DFT results

CdSn2SSe2 [P3m1] by PET-OMAD-S (machine-learned potential) → volume 24.0 Å3/atom
Au3In2 [P-3m1], +2.4% biaxial strain in the (0001) plane by PBE → DOS near E_F (about ±0.2 eV) 0.298 states/eV per atom, strain energy E_s 10.77 meV per atom, mean in-plane stress σ_∥ (positive = tensile) 3.129 GPa
ordered Hg₀.₅Zn₀.₅S [No. 160], ε_biax = +1% in the (0001) plane by PBE → lowest zone-centre optic mode frequency (negative when imaginary) 40.95 cm^-1
ordered Ba₀.₅Ca₀.₅HfO₃ [No. 123] by PBE → volume 14.2 Å3/atom
ordered PbSe₀.₂₅Te₀.₇₅ [No. 123] by MACE-MPA-0 (machine-learned potential) → ΔE_f -0.45 eV/atom
cubic AlAs, ε_biax = -2% in the (001) plane by PET-OMat-S (machine-learned potential) → lowest zone-centre optic mode frequency (negative when imaginary) 354.0 cm^-1
O₂Si [No. 5], ε_biax = -1.5% in the (001) plane by PBE → a-axis length 7.549 Å, lattice constant b 11.89 Å, unit cell dimension c 4.992 Å, theoretical density 1.936 g cm⁻³, mean nearest-neighbour distance 1.624 Å, minimum distance from Si to its nearest neighbors 1.611 Å; vs experiment: unstrained O2Si (phase not stated): density 2.65 g/cm³ (crystalline)
LaTaN2O [Fmmm], -2% uniaxial strain along [010] by PET-MAD-S 1.6 (machine-learned potential) → volume 12.9 Å3/atom
NbPSe [No. 71] by PBEsol → longest center-to-vertex distance in the P coordination polyhedron 2.575 Å
Al₂As₃GaIn₃N₃ [No. 8] by PET-MAD-S 1.6 (machine-learned potential) → B_0 91 GPa
AgCl₂Na [No. 164], ε_biax = -1.5% in the (0001) plane by PET-MAD-S 1.6 (machine-learned potential) → strain energy E_s 1.148 meV per atom, mean in-plane stress σ_∥ (positive = tensile) -0.574 GPa
Au₂Ni₅ [No. 12], under biaxial strain of -3% in the (001) plane, other dimensions fixed by PBEsol → DOS near E_F (about ±0.2 eV) 1.656 states/eV per atom, spin polarisation near the Fermi level -77.29 %, largest on-site spin moment 0.533 μ_B
In₂S₄Zn [No. 5] by PBEsol → volume 23.3 Å3/atom; vs experiment: In2S4Zn (R3m): volume 22.90 Å³/atom (diffraction)
ordered Ga₀.₅Al₀.₅P [No. 160] by PBE+D3(BJ) → electron effective mass 0.39 m0
Hf2Pt2SSe7 [P3m1] by PBE+D3(BJ) → DOS near E_F (about ±0.4 eV) 0.154 states/eV per atom
Lu₂ScTl₉ [No. 164] by PET-OMAD-S (machine-learned potential) → volume 24.8 Å3/atom
ordered Cd₀.₅Zn₀.₅O [No. 156], ε_biax = -0.75% in the (101̄0) plane by PBEsol → volume 13.9 Å3/atom
CdZrO2Br2 [P4mm], on the lattice of PbZrO2Br2 by PBE+D3(BJ) → electron effective mass 0.45 m0
AlInO₃ [No. 161], ε_biax = +1.6% in the (0001) plane by HSE06@PBE → calculated lowest direct bandgap 3.853 eV
ordered PbHf₀.₅Ti₀.₅O₃ [No. 87] by mBJ → hole effective mass (harmonic mean over directions) 0.745 m0
Ga4Al3As7 [Cm], Cm order with 43% unlike pairs by r²SCAN → calculated band gap E_g 1.56 eV
B1 AgF, -1.2% axial strain in the [001] direction by optB88-vdW (remark: doubtful; without LO-TO splitting) → highest Γ-point phonon frequency 190 cm^-1; vs experiment: unstrained AgF (Fm-3m): zone-centre TO phonon 176 cm⁻¹ (low temperature)
ordered Ge₀.₂Si₀.₈C [No. 156] by MACE-MPA-0 (machine-learned potential) → ΔE_f -0.13 eV/atom
ordered Sn₀.₁₂₅Ge₀.₈₇₅ [No. 25] by PBE (remark: doubtful) → DOS near E_F (about ±0.2 eV) 0.046 states/eV per atom
Cd₂IP [No. 156] by HSE06 → calculated band gap E_g 0.72 eV
Al3PAs2 [I-4m2], -2.25% uniaxial strain along [100] by HSE06@PBE → calculated lowest direct bandgap 2.410 eV
B20 FeSi by PBEsol → volume 10.8 Å3/atom
O₄Sn₃Zn [No. 99], at 4.5 GPa by r2SCAN+rVV10 → volume 15.2 Å3/atom
cubic CdSe [No. 216], at 8 GPa by GW (G₀W₀@PBE) → calculated lowest direct bandgap 1.575 eV; vs experiment: CdSe (zincblende, F-43m) at ambient pressure: band gap 1.7 eV (300 K)
ordered Mg₀.₅Zn₀.₅O [No. 166] by RPBE → calculated band gap E_g 2.38 eV; vs experiment: Mg0.5Zn0.5O (alloy): band gap 4.5 eV (film)
Al₈Fe₄Th [No. 139] by AM05 (remark: doubtful: it includes the strain energy of another functional's geometry) → ΔE_f -0.42 eV/atom
ordered Hg₀.₄Cd₀.₆S₀.₄Se₀.₆ [No. 160] by PBEsol → volume 27.1 Å3/atom